- triclinic AgC<sub>4</sub>NH<sub>3</sub>I (P-1): r²SCAN+D3(BJ) computed widest gap near the Fermi level 1.789 eV, computed gap between filled and empty levels 1.789 eV; vs measured: optical gap 2.92 eV (powder, diffuse reflectance)
- monoclinic Cd<sub>2</sub>S<sub>7</sub>Zn<sub>5</sub> (Cm), Sb<sub>Cd</sub> (site 1 of 2), substituted fraction x = 1/4: r²SCAN50 (remark: doubtful) computed widest gap near the Fermi level 3.763 eV
- tetragonal CdO<sub>5</sub>Zn<sub>4</sub> (I-4m2), Hg<sub>Zn</sub> (site 1 of 2), substituted fraction x = 1/20: HSE06 hybrid DFT computed widest gap near the Fermi level 1.721 eV, computed gap between filled and empty levels 1.721 eV
- cubic GeLiPdSc (F-43m): CAM-B3LYP computed widest gap near the Fermi level 2.781 eV, computed gap between filled and empty levels 2.781 eV
- Ag2HgI4 (I-4): TASK computed widest gap near the Fermi level 2.081 eV, computed gap between filled and empty levels 2.081 eV; vs measured: Ag2HgI4 (I-4): band gap 2.45 eV (nanostructure, diffuse reflectance)
- monoclinic AlO<sub>4</sub>W (C2/m), Se<sub>O</sub> (site 3 of 3), substituted fraction x = 1/24: PBE0 computed widest gap near the Fermi level 2.763 eV, computed gap between filled and empty levels 2.763 eV
- tetragonal manganese telluride (MnTe) (I-4m2), Bi<sub>Te</sub>, substituted fraction x = 1/16: HSE06 hybrid DFT computed widest gap near the Fermi level 1.424 eV, computed gap between filled and empty levels 0.517 eV, largest spin moment on one atom 4.406 μB; vs measured: undoped MnTe (NiAs type, P63/mmc): optical gap 1.3 eV (bulk, p-d transition)
- orthorhombic As<sub>3</sub>Rb<sub>2</sub> (Fmmm), V<sub>Rb</sub> (q = 0) (10-fold site), supercell of 30 atoms: DFT (PBEsol) computed widest gap near the Fermi level 0.325 eV, computed gap between filled and empty levels 0.000 eV
- Föppl-structure lithium peroxide, Au<sub>Li</sub> (site 2 of 2), 25% Au-doped: HSE06 hybrid DFT computed widest gap near the Fermi level 2.329 eV, computed gap between filled and empty levels 2.329 eV; vs measured: undoped LiO (P63/mmc): optical gap 3.0 eV (powder, 295 K, UV/Vis diffuse reflectance)
- Ag2ZnGeSe4 (I-4), Ga substituting for Ge, 1 in 5: HSE06 hybrid DFT computed widest gap near the Fermi level 1.220 eV, computed gap between filled and empty levels 0.000 eV
- In3GaAl2P6 (Cm): DD-RSH-CAM computed widest gap near the Fermi level 2.182 eV, computed gap between filled and empty levels 2.182 eV
- monoclinic O<sub>8</sub>P<sub>2</sub>RuSr (C2/m), N<sub>O</sub> (site 1 of 3), 3.12% N-doped: CAM-B3LYP computed widest gap near the Fermi level 5.381 eV, computed gap between filled and empty levels 5.381 eV, net spin moment of the cell 7 μB, largest spin moment on one atom 1.340 μB